Within r2SCAN, Mg2Se3S in Pm is found to have a highest Gamma-point phonon wavenumber of the calculated cell of 381.3 cm⁻¹.

Within PET-OMAD-S (machine-learned potential), Cs<sub>2</sub>MgCdAs<sub>2</sub> in P-4m2 is found to have a ΔE<sub>f</sub> of -0.57 eV/atom.

Within PET-OMat-S (machine-learned potential), Ca2RhPt3 in R-3m is found to have a bulk modulus B<sub>0</sub> of 130 GPa.

Within LDA, Mn2CoGa in F-43m (remark: doubtful) is found to have a net magnetization of 0.51 μ_B/atom. Experiment gives it a net moment of 0.512 μB/atom (at 2 K, by magnetometry, on a single crystal).

Mo<sub>4</sub>Ru<sub>3</sub>Al in P4/mmm was studied in PBEsol, where its DOS near E<sub>F</sub> (about ±0.2 eV) equals 0.875 states/eV per atom, its Voigt–Reuss–Hill shear modulus equals 124.1 GPa, its Young's modulus (Voigt–Reuss–Hill average) equals 320.6 GPa, its C<sub>11</sub> equals 497.2 GPa, its C<sub>12</sub> equals 99.43 GPa and its C<sub>13</sub> equals 195.3 GPa.

Within MACE-MPA-0+D3(BJ) (machine-learned potential), Mg<sub>3</sub>HfZr<sub>2</sub>Ir<sub>3</sub>In<sub>3</sub> in Imm2 is found to have a ΔE<sub>f</sub> of -0.47 eV/atom.

CaPdAs in P-6m2 was studied in PBEsol, where its DOS near E<sub>F</sub> (about ±0.2 eV) equals 0.448 states/eV per atom, its average band velocity magnitude at E<sub>F</sub> equals 6.168 10⁵ m/s, its polarization-averaged intraband plasma energy equals 5.136 eV, its ω<sub>p</sub> (basal plane) equals 5.655 eV, its free-carrier plasma energy in the c direction equals 3.892 eV and its (ρλ)_avg over directions equals 13.37 10⁻¹⁶ Ω m².

CrPt<sub>4</sub>Pd in Pmmm was studied in LDA, where its net magnetization equals 0.19 μ_B/atom.

YLiO<sub>2</sub> in P6<sub>3</sub>/mmc was studied in HSE06+BSE, where its 589 nm refractive index with excitonic contributions included equals 1.990.

Within TM, Pb2Mg2S3Se in Pmm2 is found to have an electron band mass of 0.47 m₀.

Mg4ZnO5 in Immm (at 8 GPa) was studied in WC, where its V/N equals 9.2 Å3/atom.

Within r2SCAN, Mg<sub>3</sub>La<sub>3</sub>Sc<sub>3</sub>CdIn<sub>2</sub> in Imm2 is found to have a V/N of 26.7 Å3/atom.